Simulation summary

compound	symmetry	case	method	remark	result	expt.
cesium trifluorostannate	Pnma	-	r2SCAN	-	atomic volume 22.4 Å³/atom	CsSnF3 (P21/c): volume 22.72 Å³/atom (296 K, diffraction)
molybdic oxide	C222₁	-	r2SCAN+D4	-	calculated minimum vertical gap of the isolated monolayer minus its band gap 0.00 eV; depth of the highest occupied state below the vacuum level in an isolated layer 8.18 eV; vacuum level difference across the freestanding monolayer 0.00 eV; calculated E_g(monolayer) − E_g(bulk) 0.08 eV; 2D magnetization M_2D of a freestanding layer 0 μB per nm²	-
ScCa₂AsO₆	R3̄	-	r2SCAN	-	theoretical density 4.38 g/cm^3; cohesive energy 5.68 eV atom⁻¹	-
HgBr2	Cmc21	-	HSE06+D3	-	magnetic moment 0.00 μB per atom	-
Ti₂CP	P6₃/mmc	-	r2SCAN	-	electrical resistivity at 300 K 30.6 uOhm cm	-
NaLiCu2Te2	R3m	-	HSE06	-	magnetic moment 0.00 μB per atom	-
CdPtLi₂	F4̄3m	-	r2SCAN	-	solar absorptance α_s (flat surface) 28 %; −ε′/ε″ (633 nm) 1.24; optical reflectivity at a wavelength of 633 nm 74 %; visible light transmission (VLT) at 10 nm film thickness 39 %; polarization contrast in reflectance at 633 nm 0 points; plasma frequency anisotropy ω_p,mid/ω_p,max along the principal axes 1	-
NbSbO₄	Pna2₁	-	at 0 K, PBEsol	-	max. clamped EO coefficient r_ij 12.81 pm/V; max. n³r^S 206.3 pm/V; maximum clamped n³r/ε (ε along the applied field) 2.37 pm/V	-
Na₃O	P3̄m1	-	r2SCAN+rVV10	-	plasma frequency anisotropy ω_p,mid/ω_p,max along the principal axes 1	-
PtSnSe	Pca21	-	HSE06	-	calculated band-gap energy 0.65 eV	-
Y2ZnO2	I4/mmm	-	r2SCAN	-	atomic volume 18.1 Å³/atom	-
SnCl₂·H₂O	P2₁2₁2₁	-	r2SCAN+rVV10	-	highest zone-centre vibrational wavenumber excluding the longitudinal-optical (LO) shift 3676 1/cm; dS/dΩ of the strongest Raman line within 120–400 cm⁻¹ 219.8 10⁻⁹ per cm and steradian; Raman efficiency summed over all non-longitudinal modes between 120 and 400 cm⁻¹ 1091.2 10⁻⁹ per cm and steradian; area of the most intense Raman band in the 120–400 cm⁻¹ range as a percentage of the full-spectrum area 9 %	-
KCrTe3	Cmcm	-	r2SCAN+rVV10	the magnetic order is undecided	magnetic moment 0.58 μB per atom	-
CsSeO₂F	P2₁/m	-	the Bethe-Salpeter equation (on r2SCAN's bands)	-	total oscillator strength of the lowest bright exciton 0.36 per nm³; exciton singlet–triplet splitting 817.3 meV; lowest bright exciton oscillator strength for optimally polarised light 1.1 per nm³; lowest singlet exciton binding energy from the Bethe–Salpeter equation 2.354 eV; first bright exciton energy above S_1 0.000 meV	-
Ta₂LaNaO₇	I4̄m2	-	DD-r2SCANH with spin-orbit coupling	-	E_g^dir − E_g (DD-r2SCANH) 0.20 eV	-
AgZnGaTe3	C2221	-	r2SCAN+rVV10	-	conduction-band density of states effective mass 0.10 mₑ; lightest principal electron mass 0.10 mₑ; electron effective mass in the heaviest direction 0.11 mₑ; energy separation to the next conduction band at the CBM 0.78 eV; valence-band DOS effective mass 0.82 mₑ; minimum eigenvalue of the hole effective-mass tensor 0.48 mₑ	-
Ag₃TeCl	R3	-	r2SCAN with spin-orbit coupling	-	fraction of the CBM spin texture along a single axis (r2SCAN) 50 %; CBM spin splitting (r2SCAN) 55 meV; r2SCAN share of the spin texture along one axis near the VBM 87 %; r2SCAN spin splitting at the valence band maximum 69 meV; α_R (CBM, r2SCAN) 0.65 eV Å	-
SnCd₃Se₅	C222	-	DD-RSH-CAM with spin-orbit coupling	-	calculated DD-RSH-CAM minimum direct gap minus fundamental gap 0.00 eV	-
wurtzite InAs	P63mc	-	HSE06	-	calculated band-gap energy 0.47 eV	InAs (wurtzite, P63mc): band gap 0.44 eV (nanostructure, 300 K, polarized photocurrent spectroscopy)
ZnBeHf	P6₃/mmc	-	r2SCAN	-	theoretical density 9.47 g/cm^3; formation energy ΔE_cp relative to the most competing phases 54 meV atom⁻¹; cohesive energy 4.10 eV atom⁻¹; density of states at the Fermi energy 0.50 per eV per atom	-
AuAgS	C2/m	-	PBEsol	-	theoretical density 9.64 g/cm^3	AuAgS (petrovskaite): density 9.44 g/cm³ (X-ray density)
SrTeI	P21/c	-	r2SCAN+rVV10	-	conduction-band effective mass 0.51 mₑ	-
InRhK₂H₆	R3̄m	-	HSE06	-	calculated band-gap energy 0.56 eV	-
tin(II) selenide	Pmn2₁	-	r2SCAN	-	atomic volume 29.6 Å³/atom	SnSe (Fm-3m): volume 27.27 Å³/atom (diffraction)
NbKO₂F	P4/mmm	-	r2SCAN+rVV10	-	theoretical density 4.50 g/cm^3; formation energy ΔE_cp relative to the most competing phases 121 meV atom⁻¹; cohesive energy 5.66 eV atom⁻¹; density of states at the Fermi energy 0.15 per eV per atom	NbKO2F (cubic perovskite, Pm-3m): density 4.67 g/cm³ (X-ray density)
hafnium tritelluride	P2₁/m	-	r2SCAN+D4	-	calculated band-gap energy 0.00 eV	-
In2MoS2	P3m1	wavelength: 633, thickness: 10	r2SCAN+rVV10	-	minimum plasma energy over polarizations 0.24 eV; plasma frequency anisotropy ω_p,mid/ω_p,max along the principal axes 1; optical reflectivity at a wavelength of 633 nm 69 %; −ε′/ε″ (633 nm) 1.15; lightness L* 78; CIELAB red–green component 13	-
WTa₂B₂	P4/mbm	-	r2SCAN	-	magnetic moment 0.00 μB per atom	-
Cu₅Lu₆Ca₃Si₅	P6̄m2	-	r2SCAN	-	atomic volume 22.8 Å³/atom	-
SrSbSe₂F	P4/nmm	-	r2SCAN+rVV10	-	magnetic moment 0.00 μB per atom	-
ZnMoO₄·H₂O	P1̄	-	PBEsol	-	atomic volume 11.6 Å³/atom	-
NbSnSe₂	P6̄m2	-	r2SCAN+rVV10	-	theoretical density 6.56 g/cm^3; formation energy ΔE_cp relative to the most competing phases 6 meV atom⁻¹; cohesive energy 4.69 eV atom⁻¹; density of states at the Fermi energy 0.30 per eV per atom	-